AgCdMnF6 (space group C2/c, #15) was studied in PBE+U, where its magnetization M equals 0.4 μB per atom. VNb2TaO8 (space group P2/m) (-1.5% biaxial strain in the (100) plane, other dimensions held) was studied in DFT (PBEsol), where its magnetization M equals 0.2 μB per atom. Gd2EuO3 (space group Imm2, #44) was studied in DFT (PBE), where its magnetization M equals 0.0 μB per atom. Na2CoHfO4 (space group C2/m, #12) was studied in DFT (PBEsol), where its magnetization M equals 0.4 μB per atom. Within DFT-LDA, grattarolaite (Fe3PO7) ((0001)-plane biaxial strain: -2.4%) (remark: not the ground state) is found to have a magnetization M of 1.4 μB per atom. Within rSCAN, Fe2Co2Pt (space group I4mm, #107) is found to have a magnetization M of 1.9 μB per atom. Within revTPSS, TaVN2 (space group P4/mmm, #123) is found to have a magnetization M of 0.3 μB per atom. Within DFT (PBE), CoGe (space group Pm-3m, #221) (with the lattice vectors of CoFe) (remark: doubtful) is found to have a magnetization M of 0.3 μB per atom. Within r2SCAN meta-GGA, NiAs-type CrSb (space group P6_3/mmc, #194) is found to have a magnetization M of 1.5 μB per atom. 1T-FeCl2 (space group P-3m1, #164) (with the lattice vectors of FeBr2) was studied in r2SCAN+rVV10, where its magnetization M equals 1.3 μB per atom. As measured, unstrained FeCl2 (R-3m) has a saturation moment per atom of 1.467 μB (single crystal, in a saturating field, 4.2 K, saturation magnetisation above the metamagnetic transition). LiNbO3-type TiFeO3 ((0001)-plane biaxial strain: +2.25%) was studied in DFT (PBEsol), where its magnetization M equals 0.8 μB per atom. Co4B6O13 (space group I-43m, #217) was studied in PBE+U, where its magnetization M equals 0.0 μB per atom. Within DFT (PBEsol), ZnNiO2 (space group C2/m, #12) (remark: not the ground state) is found to have a magnetization M of 0.0 μB per atom. Within DFT (PBE), WVS4 (space group P-3m1, #164) is found to have a magnetization M of 0.1 μB per atom. Within DFT (PBEsol), beta-MnO2 (remark: not the ground state) is found to have a magnetization M of 1.0 μB per atom. Within DFT (PBEsol), a sheet of HfVO4 is found to have a magnetization M of 0.2 μB per atom.